First-principles data

r2SCAN+rVV10 predicts that TlYSn$_2$Br$_8$ (space group P2/m) has a volume of 35.2 Å3/atom.
r²SCAN predicts that Ca2GdRuO6 (space group Pc) has a volume of 12.8 Å3/atom.
r²SCAN gives YCu$_3$P$_2$ (space group P$\bar{3}$m1) a volume of 14.9 Å3/atom.
r²SCAN gives Ag$_4$AuAl (space group Cmmm) a volume of 16.9 Å3/atom.
r2SCAN+rVV10 predicts that Th(C$_2$O$_4$)$_2$·4H$_2$O (space group C2/c) has a volume of 10.1 Å3/atom.
In the lab, C6H10O3 (C2/c) shows a volume of 8.58 Å³/atom (293 K, diffraction). r2SCAN+rVV10 gives C$_6$H$_{10}$O$_3$ (space group C2/c) a volume of 7.7 Å3/atom.
r2SCAN+rVV10 predicts that La$_4$RhPtTe$_2$ (space group P2/m) has a volume of 30.3 Å3/atom.
r²SCAN gives Sc$_5$ZrAu$_6$ (space group Immm) a volume of 19.4 Å3/atom.
r²SCAN predicts that ScMg2 (space group I4/mmm) has a volume of 23.0 Å3/atom.
r²SCAN gives TaPd2Pt (space group I4/mmm) a volume of 15.3 Å3/atom.
r²SCAN predicts that Ba$_3$Zn$_2$ (space group P4/mmm) has a volume of 39.9 Å3/atom.
In the lab, BiTa7O19 (P-6c2) shows a volume of 12.43 Å³/atom (diffraction). r²SCAN gives BiTa$_7$O$_{19}$ (space group P6$_3$22) a volume of 12.6 Å3/atom.
r2SCAN+rVV10 predicts that Sc$_3$Te$_2$Se$_2$ (space group C2/m) has a volume of 25.6 Å3/atom.
r2SCAN+rVV10 predicts that Au$_2$AsTe (space group Cm) has a volume of 23.5 Å3/atom.
r²SCAN predicts that YZrZn3 (space group Cmcm) has a volume of 19.4 Å3/atom.
r²SCAN predicts that NiRu2Rh2 (space group C2/c) has a volume of 13.1 Å3/atom.
r²SCAN gives Tl3MnO6 (space group R-3) a volume of 13.6 Å3/atom.
r2SCAN+rVV10 gives Sr$_2$AgUS$_5$ (space group Cmc2$_1$) a volume of 24.2 Å3/atom.
r2SCAN+U predicts that Ac2MgFeO6 (space group C2/m) has a volume of 12.5 Å3/atom.
r2SCAN+U predicts that CeNiV$_2$O$_8$ (space group P$\bar{3}$m1) has a volume of 13.9 Å3/atom.
r2SCAN+rVV10 gives NaSrAuSe$_2$ (space group P2/c) a volume of 26.9 Å3/atom.
As measured, NaB3O3(OH)4 (C2/c) has a volume of 9.30 Å³/atom (diffraction). r²SCAN gives NaB3O3(OH)4 (space group C2/c) a volume of 9.1 Å3/atom.
r²SCAN gives BaCa (space group P4/nmm) a volume of 54.9 Å3/atom.
r²SCAN predicts that Y$_2$InAl$_2$ (space group P4/mbm) has a volume of 23.7 Å3/atom.